## rock-salt RbBr in Fm-3m, -2% uniaxial strain along [001]
LDA results
theoretical minimum direct band gap: 3.913 eV
experiment: unstrained RbBr (rocksalt, Fm-3m): band gap = 7.4 eV

## GeHf$_2$O$_6$ in Immm, no. 71, on the lattice of Hf2ZrO6
PBE results
theoretical minimum direct band gap: 0.858 eV

## PdN6H12O4 in C2/m
HSEsol results
theoretical minimum direct band gap: 1.610 eV

## AuCsSe in Cmcm, no. 63, +3.6% uniaxial strain along [100], other dimensions held
PBE+SOC results
theoretical minimum direct band gap: 1.808 eV

## lead(II) titanate (PbTiO$_3$) in Amm2, no. 38
AM05 results
theoretical minimum direct band gap: 2.277 eV

## C$_2$SiTi in P6$_3$mc, no. 186
PBE results
theoretical minimum direct band gap: 1.028 eV

## moly disulfide (MoS$_2$), free-standing 2D crystal
GFN1-xTB (tight binding) results
theoretical minimum direct band gap: 1.412 eV

## MgO$_2$Zn in R$\bar{3}$m, no. 166, +1.5% biaxial strain in the (0001) plane
PBE results
theoretical minimum direct band gap: 1.990 eV
experiment: MgO2Zn (alloy, P63mc): band gap = 4.5 eV (film)